First-principles data

compound  symmetry  system  observed  method  remark  result
ordered Hf$_{0.5}$Zr$_{0.5}$O$_{2}$  Cmmm, No. 65  strained +4.5% in shear between [100] and [010]  Hf0.5Zr0.5O2 (alloy, Pca21): static permittivity 33.66 (at 100 kHz, 12 nm ALD ferroelectric film between TiN electrodes, annealed at 500 °C, from butterfly-shaped voltage sweep, capacitance-voltage)  DFT-PBE  -  static dielectric constant ε$_{0}$ 34.2
K4TiSe4  P-43m  -  -  DFT-PBEsol  -  elastic stiffness constant C$_{44}$ 6.95 GPa
InGaN2  P3m1  -  -  SevenNet-l3i5 (machine-learned potential)  -  arithmetic mean of the Voigt and Reuss shear moduli 63.99 GPa; VRH Young's modulus 166.7 GPa; elastic stiffness constant C$_{11}$ 228.3 GPa; elastic stiffness constant C$_{12}$ 105.4 GPa; elastic stiffness constant C$_{13}$ 81.68 GPa; elastic stiffness constant C$_{33}$ 273.5 GPa
ordered Hf$_{0.5}$Zr$_{0.5}$C  P4/nmm, No. 129  -  -  DFT-PBE  doubtful: it includes the strain energy of another functional's geometry  ΔH$_{f}$ -0.96 eV per atom
In$_{3}$P$_{2}$As  P$\bar{3}$m1, No. 164  -  -  r²SCAN+D3(BJ)  -  average DOS within approximately ±0.2 eV of the Fermi level 0.449 states/eV per atom
Cu$_{2}$TiWO$_{6}$  R$\bar{3}$, No. 148  -  -  DFT-PBEsol  -  mass per unit volume 7.290 g/cm3; average nearest-neighbor distance 1.947 angstrom; a-axis length 5.092 angstrom; lattice constant c 13.84 angstrom; mean distance d$_{avg}$ of the 6 nearest atoms from the Ti site 1.978 angstrom
rocksalt magnesium selenide  -  -  bulk modulus 62.8 GPa (powder, energy-dispersive X-ray diffraction under pressure)  DFT-PBEsol  -  bulk modulus B 65 GPa
Ba$_{2}$TiSnO$_{6}$  P4/mmm, No. 123  under 4 GPa pressure  -  LAK  doubtful  electron effective mass m* 2.95 mₑ
Mg$_{5}$In  P$\bar{6}$2m, No. 189  biaxially strained by +1.6% in the (0001) plane  -  DFT-PBEsol  doubtful  average DOS within approximately ±0.2 eV of the Fermi level 0.424 states/eV per atom
wurtzite boron nitride  -  strained +1.12% in shear between [1$\bar{1}$00] and [11$\bar{2}$0]  unstrained BN (hexagonal, AA' stacking, P63/mmc): highest zone-centre phonon 1366 cm⁻¹ (Raman spectroscopy)  DFT-PBEsol  without LO-TO splitting  maximum zone-center phonon frequency (no LO-TO splitting) 1117 cm⁻¹
KAl$_{2}$Ga  F$\bar{4}$3m, No. 216  -  -  DFT (LDA)  -  calculated band gap E$_{g}$ 0.00 eV
PbCdSSe  P4/mmm, No. 123  -  -  rev-vdW-DF2  -  average DOS within approximately ±0.2 eV of the Fermi level 0.153 states/eV per atom; ⟨v$_{F}$⟩ 6.385 10⁵ m/s
ZrTaC$_{2}$  Pmm2, No. 25  (010)-plane biaxial strain: +1%, cell clamped out of plane  -  DFT-PBE  -  average nearest-neighbor distance 2.295 angstrom; minimum distance from Ta to its nearest neighbors 2.249 angstrom; distance from Ta to its farthest first-shell neighbor 2.302 angstrom
Al4P2AsSb  Pmm2  +1% uniaxial strain along [010]  -  PBE+D3  -  E$_{strained}$ − E$_{unstrained}$ 0.781 meV/atom; uniaxial normal stress (compression negative) 1.070 GPa
ordered Cd$_{0.5}$Hg$_{0.5}$Se  P3m1, No. 156  -  -  DFT-PBEsol  -  ΔH$_{f}$ -0.40 eV per atom
PbGeSi$_{4}$N$_{8}$  I$\bar{4}$, No. 82  -  -  DFT-PBE  -  orientationally averaged effective hole mass (harmonic average) 1.484 mₑ
LaPbAlNbO6  P4/nmm  -  -  DFT (r2SCAN)  -  ΔH$_{f}$ -2.82 eV per atom
HfMoO$_{4}$  P2$_{1}$, No. 4  -  -  DFT-PBE  -  cell volume per atom 11.1 Å3/atom
O3-sodium cobalt oxide  R$\bar{3}$m, No. 166  -4.5% [0001] uniaxial strain, lateral dimensions fixed  -  DFT-PBE  -  calculated min. direct gap 1.211 eV
Al$_{3}$P$_{2}$Sb  P3m1, No. 156  -  -  HSEsol  -  calculated min. direct gap 1.444 eV
CrTiCN  Cm, No. 8  +3.6% [010] uniaxial strain  -  DFT-PBE  -  net magnetization 0.00 Bohr magnetons per atom
ordered Hf$_{0.5}$Zr$_{0.5}$N  P$\bar{6}$m2, No. 187  -  -  DFT-PBE  -  a-axis length 3.173 angstrom; lattice constant c 5.473 angstrom; mass per unit volume 10.36 g/cm3; average nearest-neighbor distance 2.281 angstrom
ordered Ta$_{0.5}$Nb$_{0.5}$C  P$\bar{6}$, No. 174  under 10 GPa pressure  -  AM05  -  cell volume per atom 11.5 Å3/atom
LiGaSe2  Ama2  -  LiGaSe2 (Pna21): band gap 3.57 eV  HSE06@PBE  -  calculated band gap E$_{g}$ 1.21 eV